SrMg3La2 in P4/mmm, (110) surface, 8.4 Å film by HSE06 hybrid DFT (remark: doubtful) → density of states within about 0.2 eV of the Fermi energy 0.874 states/eV per atom
L12 Fe3Ge by WC → density of states within about 0.2 eV of the Fermi energy 0.757 states/eV per atom, average Fermi velocity 2.323 10⁵ m/s, spin polarisation in the vicinity of the Fermi level -62.12 %, largest single-site spin moment (m_max) 2.127 μ_B [measured: ordered moment 2.2 μB (for Fe, magnetization and Mossbauer spectroscopy)]
Al3HfPd4 in R-3m, (11-20) surface plane, 11.0-Å-thick slab by DFT (PBEsol) → density of states within about 0.2 eV of the Fermi energy 0.475 states/eV per atom
Pd2SnY in Fm-3m, (110) surface plane, 9.5-Å-thick slab by HSE06 hybrid DFT → density of states within about 0.2 eV of the Fermi energy 0.493 states/eV per atom
Ni4Pd4Rh in I4/mmm, (110) surface plane, 11.2-Å-thick slab by DFT (PBEsol) → density of states within about 0.2 eV of the Fermi energy 1.481 states/eV per atom, spin polarisation in the vicinity of the Fermi level -55.10 %, largest single-site spin moment (m_max) 0.918 μ_B
Ga2SbS4 in I4/m by rMS-RPBEl → density of states within about 0.2 eV of the Fermi energy 0.654 states/eV per atom
MoNbTaW in F-43m, (110) surface plane, 9.1-Å-thick slab by r2SCAN meta-GGA → density of states within about 0.2 eV of the Fermi energy 0.840 states/eV per atom
CoMnRuV in F-43m by r2SCAN meta-GGA → density of states within about 0.2 eV of the Fermi energy 0.322 states/eV per atom, average Fermi velocity 2.900 10⁵ m/s, spin polarisation in the vicinity of the Fermi level 39.76 %, largest single-site spin moment (m_max) 3.595 μ_B
BaRhPdSb2 in P4/nmm by r2SCAN meta-GGA → density of states within about 0.2 eV of the Fermi energy 0.524 states/eV per atom
NbRuCo in P63/mmc, (11-20) surface, 8.4 Å film by r2SCAN meta-GGA → density of states within about 0.2 eV of the Fermi energy 0.746 states/eV per atom
Ga4Ir3Pt in P4/mmm by HSE06 hybrid DFT → density of states within about 0.2 eV of the Fermi energy 0.162 states/eV per atom
Co2Ni2Pt, (110) film, about 7 Å thick, orientation given in the ordered crystal's axes, with manganese in place of the outermost platinum by r2SCAN meta-GGA → density of states within about 0.2 eV of the Fermi energy 0.808 states/eV per atom, spin polarisation in the vicinity of the Fermi level -63.17 %, largest single-site spin moment (m_max) 4.204 μ_B